Computed values

W5Ti7 (Cmmm, No. 65), -1.5% biaxial strain in the (001) plane
functional: PET-MAD-S 1.6 (machine-learned potential)
V/N: 16 A^3/atom

RuO2 (P42/mnm)
functional: LDA
V/N: 10 A^3/atom
lab value: volume = 10.45 Å³/atom (diffraction)